TiCo6Sn6 (space group P6/mmm), (10-11) surface, 8.0 Å film; GGA-PBEsol (remark: doubtful); average nearest-neighbor distance: 2.524 Å; separation of the film's two opposite outermost atomic planes: 6.955 Å; minimum distance between any two atoms: 2.274 Å
trigonal Cs₂PuCl₆ (dicesium hexachloroplutonate) (space group P3̄m1), chlorine-site sulfur, substituted fraction x = 1/18; GGA-PBEsol; ΔE_sub: 2.2 eV
tetragonal CuAuZr (space group I4mm); mBEEF; calculated bandgap energy: 0.0 eV
rhombohedral AgAlSe₂ (silver aluminium selenide) (space group R3̄m), (101̄0)-oriented surface, d_slab = 6.4 Å; TASK; calculated E_g (direct): 0.713 eV; vs experiment: bulk AgAlSe2 (I-42d): band gap = 2.55 eV
orthorhombic Sb₃AsS₆ (space group Pmc2₁), 2D sheet, 2-layer-thick film; HISS; calculated bandgap energy: 1.6 eV
(100)-oriented tetragonal Ni₄CoRh₄ surface (space group I4/mmm), d_slab = 7.6 Å; GGA-PBEsol (remark: doubtful); total magnetic moment per atom: 0.7 μB per atom
monoclinic BiSBr (bismuth sulfobromide) (space group P2₁/m), 2D sheet, 2-layer-thick film; HSE06+D3; calculated E_g (direct): 2.795 eV; vs experiment: BiSBr (Pnma): smallest direct gap = 2.03 eV (film, photothermal deflection spectroscopy)
tetragonal ordered SrMgSi₀.₅Ge₀.₅ (space group P4mm), magnesium-site lead, substituted fraction x = 1/8; MS-B86bl (remark: doubtful: it includes the strain energy of another functional's geometry); ΔE_sub: 1.1 eV
hexagonal Sn₃Co₂ (space group P6₃/mmc); GGA-PBEsol; formation enthalpy: -0.1 eV per atom
(112̄0)-oriented hexagonal NiLaSb surface (space group P6₃/mmc), d_slab = 8.7 Å; HSE (remark: doubtful: this k-mesh is coarse for a metal); CBM depth below vacuum: 3.5 eV
ordered MoSSe₀.₅Te₀.₅, selenium-site bromine in a sheet, substituted fraction x = 1/6; DFT-LDA (remark: doubtful); work function: 3.9 eV
tetragonal VGe₂ (vanadium digermanide) (space group I4/mmm), (100)-oriented surface, d_slab = 4.9 Å; HSE; electronic DOS in a window of about ±0.2 eV centered on the Fermi energy: 0.501 states/eV per atom
tetragonal Mn₃NbTi₂ (space group P4/mmm), titanium-site vanadium, substituted fraction x = 1/8; GGA-PBEsol; ΔE_sub: 0.0 eV
HfNb2Ga2 (space group P4/mbm), (100) surface, 14.0 Å film; HSE; work function: 3.9 eV
cubic ordered Mg₀.₂₅Cd₀.₇₅Se (space group P4̄3m); GGA-PBEsol; atomic volume: 28 Å³/atom
(010)-oriented monoclinic MoWLa₂C₃ surface (space group Cm), d_slab = 6.8 Å; HSE (remark: doubtful: it includes the strain energy of another functional's geometry); specific surface energy: 1.7 J m-2